{"formula": "TaP", "sg": "I41md", "xc": "GGA-PBEsol", "remark": "without LO-TO splitting", "highest Γ-point phonon frequency [cm⁻¹]": 409, "measured": "highest zone-centre phonon = 410.9 cm⁻¹ (non-centrosymmetric body-centred tetragonal (NbAs type), single crystal, 300 K, polarized micro-Raman)"}
{"formula": "RbKCaSnO4", "sg": "P2/m", "case": "+3% biaxial (001) strain at constant perpendicular cell length", "xc": "GGA-PBEsol", "remark": "without LO-TO splitting", "highest Γ-point phonon frequency [cm⁻¹]": 487}
{"formula": "NaLi3ZrSe4", "sg": "P-43m", "xc": "r²SCAN", "remark": "without LO-TO splitting", "highest Γ-point phonon frequency [cm⁻¹]": 406}
{"formula": "Ga5NP3As", "sg": "R3m", "xc": "r²SCAN", "remark": "without LO-TO splitting", "highest Γ-point phonon frequency [cm⁻¹]": 593}
{"formula": "CaNi2InZn2", "sg": "P-3m1", "xc": "HSE03", "remark": "without LO-TO splitting", "highest Γ-point phonon frequency [cm⁻¹]": 197}
{"formula": "SrTiCl6", "sg": "R-3m", "xc": "PET-MAD-S 1.6 (machine-learned potential)", "remark": "without LO-TO splitting", "highest Γ-point phonon frequency [cm⁻¹]": 341}
{"formula": "bismuth trisulfide", "sg": "R-3c", "xc": "AM05", "remark": "without LO-TO splitting", "highest Γ-point phonon frequency [cm⁻¹]": 282}
{"formula": "K2LiP", "sg": "R3m", "xc": "GGA-PBEsol", "remark": "without LO-TO splitting", "highest Γ-point phonon frequency [cm⁻¹]": 297}
{"formula": "L12 Fe3Ga", "case": "+2% (001) biaxial strain", "xc": "optB86b-vdW", "remark": "without LO-TO splitting", "highest Γ-point phonon frequency [cm⁻¹]": 298}
{"formula": "Ca2Zn3S5", "sg": "R3m", "xc": "PET-MAD-S 1.6 (machine-learned potential)", "remark": "without LO-TO splitting", "highest Γ-point phonon frequency [cm⁻¹]": 375}
{"formula": "MoNi2", "sg": "P6/mmm", "xc": "DFT-LDA", "remark": "without LO-TO splitting", "highest Γ-point phonon frequency [cm⁻¹]": 328}
{"formula": "Nb2RhSi2", "sg": "P4/mbm", "xc": "PET-OMat-S (machine-learned potential)", "remark": "without LO-TO splitting", "highest Γ-point phonon frequency [cm⁻¹]": 461}
{"formula": "SrAuZn", "sg": "Imma", "xc": "GGA-PBEsol", "remark": "without LO-TO splitting", "highest Γ-point phonon frequency [cm⁻¹]": 148}
{"formula": "Ga4AlN5", "sg": "I-4", "xc": "HSE", "remark": "without LO-TO splitting", "highest Γ-point phonon frequency [cm⁻¹]": 717}
{"formula": "Pd2CuSn4", "sg": "R-3m", "case": "under an applied pressure of 4 GPa", "xc": "PET-OMAD-S (machine-learned potential)", "remark": "without LO-TO splitting", "highest Γ-point phonon frequency [cm⁻¹]": 246}
{"formula": "BCl", "sg": "P4_2/nmc", "case": "under an applied pressure of 0.5 GPa", "xc": "rVV10", "remark": "without LO-TO splitting", "highest Γ-point phonon frequency [cm⁻¹]": 1344, "measured": "BCl (P42/nmc) at ambient pressure: highest zone-centre phonon = 1302 cm⁻¹ (Raman and infrared spectroscopy)"}
{"formula": "In3GaN2As2", "sg": "Cm", "case": "+1% biaxial strain in the (010) plane", "xc": "r²SCAN", "remark": "without LO-TO splitting", "highest Γ-point phonon frequency [cm⁻¹]": 523}
{"formula": "La3YO", "sg": "Pm-3m", "case": "at 2 GPa", "xc": "DFT-LDA", "remark": "without LO-TO splitting", "highest Γ-point phonon frequency [cm⁻¹]": 332}
{"formula": "Sr2MgS3", "sg": "P-3m1", "xc": "rev-vdW-DF2", "remark": "without LO-TO splitting", "highest Γ-point phonon frequency [cm⁻¹]": 311}
{"formula": "LuSc5N6", "sg": "P-3m1", "xc": "GGA-PBEsol", "remark": "without LO-TO splitting", "highest Γ-point phonon frequency [cm⁻¹]": 637}
{"formula": "Heusler ZrRu2Sn", "case": "+1% (001) biaxial strain", "xc": "rev-vdW-DF2", "remark": "without LO-TO splitting", "highest Γ-point phonon frequency [cm⁻¹]": 203}
{"formula": "Hg5Se2Te3", "sg": "R3m", "xc": "Stillinger-Weber (force field)", "remark": "without LO-TO splitting", "highest Γ-point phonon frequency [cm⁻¹]": 206}
{"formula": "YZrCu2Al2", "sg": "P-6m2", "case": "lattice parameters set to YZrCu2Ga2 values", "xc": "GGA-PBEsol", "remark": "without LO-TO splitting", "highest Γ-point phonon frequency [cm⁻¹]": 341}
{"formula": "Hg2CdSTe2", "sg": "Cm", "xc": "GGA-PBEsol", "remark": "without LO-TO splitting", "highest Γ-point phonon frequency [cm⁻¹]": 260}